Simulation summary

Gd2Ge2O7 (gadolinium pyrogermanate) (P41212, no. 92) by r2SCAN → max. phonon frequency 881 cm^-1, frequency of the highest longitudinal optical (LO) mode at the Γ point 880 cm^-1, average phonon frequency 363 cm^-1, ΘD from the first moment of the phonon DOS 697 K, largest phonon DOS gap 126 cm^-1, zero-point vibrational energy 67.5 meV atom⁻¹
Sm2SiO4Se (Pbcm) by r2SCAN → max. phonon frequency 994 cm^-1, frequency of the highest longitudinal optical (LO) mode at the Γ point 986 cm^-1, average phonon frequency 365 cm^-1, ΘD from the first moment of the phonon DOS 700 K, largest phonon DOS gap 242 cm^-1, zero-point vibrational energy 67.8 meV atom⁻¹
ordered KTe0.5S1.5 (P21/c, no. 14) by r²SCAN+rVV10 → max. phonon frequency 376 cm^-1, frequency of the highest longitudinal optical (LO) mode at the Γ point 375 cm^-1, average phonon frequency 159 cm^-1, ΘD from the first moment of the phonon DOS 305 K, largest phonon DOS gap 103 cm^-1, zero-point vibrational energy 29.6 meV atom⁻¹
HoNiSb (F-43m) by r2SCAN → max. phonon frequency 192 cm^-1, frequency of the highest longitudinal optical (LO) mode at the Γ point 191 cm^-1, average phonon frequency 140 cm^-1, ΘD from the first moment of the phonon DOS 269 K, largest phonon DOS gap 0 cm^-1, zero-point vibrational energy 26.0 meV atom⁻¹
La2SiO4(CO3) (P-1) by r2SCAN → max. phonon frequency 1525 cm^-1, frequency of the highest longitudinal optical (LO) mode at the Γ point 1525 cm^-1, average phonon frequency 470 cm^-1, ΘD from the first moment of the phonon DOS 902 K, largest phonon DOS gap 289 cm^-1, zero-point vibrational energy 87.5 meV atom⁻¹
BeSnN2 (I-42d) by r2SCAN → max. phonon frequency 803 cm^-1, frequency of the highest longitudinal optical (LO) mode at the Γ point 803 cm^-1, average phonon frequency 469 cm^-1, ΘD from the first moment of the phonon DOS 900 K, largest phonon DOS gap 91 cm^-1, zero-point vibrational energy 87.2 meV atom⁻¹
MgMo2O5 (Cmcm, no. 63) by r²SCAN+U → max. phonon frequency 829 cm^-1, frequency of the highest longitudinal optical (LO) mode at the Γ point 829 cm^-1, average phonon frequency 374 cm^-1, ΘD from the first moment of the phonon DOS 718 K, largest phonon DOS gap 0 cm^-1, zero-point vibrational energy 69.6 meV atom⁻¹
orthorhombic copper(II) tantalate by r2SCAN → max. phonon frequency 937 cm^-1, average phonon frequency 361 cm^-1, ΘD from the first moment of the phonon DOS 692 K, largest phonon DOS gap 78 cm^-1, zero-point vibrational energy 67.1 meV atom⁻¹, specific heat cv at 298 K 0.328 J/g·K
VMnAs (P4/nmm, no. 129) by r2SCAN → max. phonon frequency 328 cm^-1, average phonon frequency 197 cm^-1, ΘD from the first moment of the phonon DOS 377 K, largest phonon DOS gap 0 cm^-1, zero-point vibrational energy 36.6 meV atom⁻¹, specific heat cv at 298 K 0.381 J/g·K
SrAg2SiF8 (P2/m, no. 10) by r2SCAN → max. phonon frequency 820 cm^-1, frequency of the highest longitudinal optical (LO) mode at the Γ point 820 cm^-1
MnCrVS4 (Cm) by r2SCAN (remark: may be too low, without LO-TO splitting) → max. phonon frequency 365 cm^-1
K2Cd(SeCN)4·2H2O (C2/c, no. 15) by r²SCAN+rVV10 → max. phonon frequency 3728 cm^-1, frequency of the highest longitudinal optical (LO) mode at the Γ point 3728 cm^-1, average phonon frequency 621 cm^-1, ΘD from the first moment of the phonon DOS 1191 K, largest phonon DOS gap 931 cm^-1, zero-point vibrational energy 115.5 meV atom⁻¹
Sr3Si2P4 (C2/c, no. 15) by r²SCAN+rVV10 → max. phonon frequency 507 cm^-1, frequency of the highest longitudinal optical (LO) mode at the Γ point 507 cm^-1, average phonon frequency 224 cm^-1, ΘD from the first moment of the phonon DOS 430 K, largest phonon DOS gap 61 cm^-1, zero-point vibrational energy 41.7 meV atom⁻¹
ReBr3 (rhenium tribromide) (R-3m, no. 166) by r²SCAN+rVV10 → max. phonon frequency 279 cm^-1, frequency of the highest longitudinal optical (LO) mode at the Γ point 279 cm^-1, average phonon frequency 145 cm^-1, ΘD from the first moment of the phonon DOS 279 K, largest phonon DOS gap 22 cm^-1, zero-point vibrational energy 27.0 meV atom⁻¹
Y3Ag3TeS8 (R-3m, no. 166) by r2SCAN → max. phonon frequency 306 cm^-1, frequency of the highest longitudinal optical (LO) mode at the Γ point 304 cm^-1, average phonon frequency 156 cm^-1, ΘD from the first moment of the phonon DOS 300 K, largest phonon DOS gap 0 cm^-1, zero-point vibrational energy 29.0 meV atom⁻¹
Bi2MgNiO6 (P21/c, no. 14) by r²SCAN+U (remark: has imaginary modes; may be too low, without LO-TO splitting) → max. phonon frequency 537 cm^-1
La5Cu5O13 (P4/m, no. 83) by r2SCAN (remark: has imaginary modes; may be too low, without LO-TO splitting) → max. phonon frequency 606 cm^-1
Na3Sr2TaO6 (C2/m, no. 12) by r2SCAN → max. phonon frequency 673 cm^-1, average phonon frequency 287 cm^-1, ΘD from the first moment of the phonon DOS 550 K, largest phonon DOS gap 59 cm^-1, zero-point vibrational energy 53.3 meV atom⁻¹, specific heat cv at 298 K 0.479 J/g·K
Rb2NaVOF5 (I4mm, no. 107) by r²SCAN+U → max. phonon frequency 968 cm^-1, frequency of the highest longitudinal optical (LO) mode at the Γ point 968 cm^-1, average phonon frequency 249 cm^-1, ΘD from the first moment of the phonon DOS 478 K, largest phonon DOS gap 372 cm^-1, zero-point vibrational energy 46.4 meV atom⁻¹
MgNiSi2O6 (C2/c, no. 15) by r²SCAN+U → max. phonon frequency 1137 cm^-1, frequency of the highest longitudinal optical (LO) mode at the Γ point 1123 cm^-1, average phonon frequency 488 cm^-1, ΘD from the first moment of the phonon DOS 936 K, largest phonon DOS gap 83 cm^-1, zero-point vibrational energy 90.7 meV atom⁻¹
Ag2PSe4 (Cmcm, no. 63) by r2SCAN → max. phonon frequency 458 cm^-1, average phonon frequency 138 cm^-1, ΘD from the first moment of the phonon DOS 264 K, largest phonon DOS gap 92 cm^-1, zero-point vibrational energy 25.6 meV atom⁻¹, specific heat cv at 298 K 0.293 J/g·K
TiV3O8 (P1, no. 1) by r²SCAN+U → max. phonon frequency 953 cm^-1, frequency of the highest longitudinal optical (LO) mode at the Γ point 946 cm^-1, average phonon frequency 404 cm^-1, ΘD from the first moment of the phonon DOS 774 K, largest phonon DOS gap 11 cm^-1, zero-point vibrational energy 75.0 meV atom⁻¹
CsMnI3 (cesium manganese iodide) (P63/mmc, no. 194) by r²SCAN+U+rVV10 → max. phonon frequency 183 cm^-1, average phonon frequency 75 cm^-1, ΘD from the first moment of the phonon DOS 144 K, largest phonon DOS gap 0 cm^-1, zero-point vibrational energy 14.0 meV atom⁻¹, specific heat cv at 298 K 0.216 J/g·K
Ba4NdMn3O12 (R-3m, no. 166) by r²SCAN+U (remark: may be too low, without LO-TO splitting) → max. phonon frequency 771 cm^-1
9R-BaMnO3 (R-3m) by r²SCAN+U → max. phonon frequency 726 cm^-1, frequency of the highest longitudinal optical (LO) mode at the Γ point 717 cm^-1, average phonon frequency 337 cm^-1, ΘD from the first moment of the phonon DOS 647 K, largest phonon DOS gap 0 cm^-1, zero-point vibrational energy 62.8 meV atom⁻¹ [measured: BaMnO3 (15R hexagonal perovskite, R-3m): Debye temperature 358 K (ceramic, calorimetric, relaxation calorimetry)]
Sr4LaO(BO3)3 (Cm, no. 8) by r2SCAN → max. phonon frequency 1327 cm^-1, frequency of the highest longitudinal optical (LO) mode at the Γ point 1323 cm^-1, average phonon frequency 429 cm^-1, ΘD from the first moment of the phonon DOS 822 K, largest phonon DOS gap 276 cm^-1, zero-point vibrational energy 79.7 meV atom⁻¹
La2CuPdO6 (R-3, no. 148) by r2SCAN (remark: has imaginary modes; may be too low, without LO-TO splitting) → max. phonon frequency 581 cm^-1
O1-nickel dioxide by r²SCAN+U+rVV10 → max. phonon frequency 704 cm^-1, frequency of the highest longitudinal optical (LO) mode at the Γ point 698 cm^-1, average phonon frequency 481 cm^-1, ΘD from the first moment of the phonon DOS 923 K, largest phonon DOS gap 0 cm^-1, zero-point vibrational energy 89.5 meV atom⁻¹
Sr2BiInO6 (P21/c, no. 14) by r2SCAN → max. phonon frequency 655 cm^-1, average phonon frequency 282 cm^-1, ΘD from the first moment of the phonon DOS 541 K, largest phonon DOS gap 43 cm^-1, zero-point vibrational energy 52.4 meV atom⁻¹, specific heat cv at 298 K 0.350 J/g·K
ZrTi3N (Pm-3m, no. 221) by r2SCAN → max. phonon frequency 523 cm^-1, average phonon frequency 254 cm^-1, ΘD from the first moment of the phonon DOS 487 K, largest phonon DOS gap 193 cm^-1, zero-point vibrational energy 47.2 meV atom⁻¹, specific heat cv at 298 K 0.434 J/g·K
Ba2RuH6 (Fm-3m, no. 225) by r2SCAN → max. phonon frequency 1723 cm^-1, average phonon frequency 709 cm^-1, ΘD from the first moment of the phonon DOS 1361 K, largest phonon DOS gap 530 cm^-1, zero-point vibrational energy 131.9 meV atom⁻¹, specific heat cv at 298 K 0.298 J/g·K
β1-K2ThF6 by r2SCAN → max. phonon frequency 458 cm^-1, average phonon frequency 217 cm^-1, ΘD from the first moment of the phonon DOS 416 K, largest phonon DOS gap 0 cm^-1, zero-point vibrational energy 40.3 meV atom⁻¹, specific heat cv at 298 K 0.476 J/g·K